Ge2Si11C (space group #44), +2.4% biaxial strain parallel to (100), zero out-of-plane strain by PBEsol → density of states N(E) averaged over approximately EF ± 0.4 eV 0.080 states/eV per atom, E_strain 15.13 meV/atom, ⟨σ∥⟩ (tension positive) 5.145 GPa
HfSnVS6 (space group #149) by r2SCAN+rVV10 (remark: doubtful: it includes the strain energy of another functional's geometry) → formation energy per atom -1.10 eV atom⁻¹
Mg2Y3Tl (space group #164) by WC → density of states N(E) averaged over approximately EF ± 0.2 eV 0.945 states/eV per atom, Hill shear modulus 27.66 GPa, polycrystalline Young's modulus (Hill) 70.60 GPa, stiffness matrix element C11 107.3 GPa, stiffness matrix element C12 33.45 GPa, stiffness matrix element C13 18.42 GPa
CuAl8 (space group #139) by PET-OMat-S (machine-learned potential) → atomic volume 15.8 Å^3/atom
SrPd2Si2 (space group P4/nmm), +2.25% shear strain between [001] and [110] by PBEsol → density of states N(E) averaged over approximately EF ± 0.2 eV 0.456 states/eV per atom, E_strain 1.631 meV/atom, shear stress component 1.293 GPa
Cr3GaC2 (space group #194), +1% axial strain in the [11-20] direction by HSE06 → net magnetization 1.04 μ_B/atom
BaCu3O4 (space group Cmmm), +1.5% uniaxial strain along [001] by MACE-MPA-0 (machine-learned potential) → atomic volume 15.8 Å^3/atom [expt.: unstrained BaCu3O4 (Cmmm): volume = 14.97 Å³/atom (diffraction)]
Cr3WTi2C6 (space group #12) by TASK → net magnetization 0.55 μ_B/atom
Cs2AlGaC4O12 (space group #2), +1% axial strain in the [100] direction by r2SCAN → strong-absorption edge at α = 10 × 10⁴ cm⁻¹ 5.887 eV, reflectivity at 589 nm 6.396 %, refractive index at 589 nm 1.677, imaginary part of the refractive index at 589 nm 0.000, refractive index at 193 nm 1.990, imaginary part of the refractive index at 193 nm 0.284
Hf3Co6B3Si2Ge (space group #42) by HISS → calculated bandgap 0.00 eV
U3ReO12 (space group #229), +1.5% biaxial strain parallel to (110) by LDA+U → net magnetization 0.06 μ_B/atom
beta-cristobalite silica (space group #227), +1.5% axial strain in the [111] direction by PBEsol → calculated bandgap 5.38 eV [expt.: unstrained SiO2 (amorphous, fused silica): band gap = 9.0 eV (298 K)]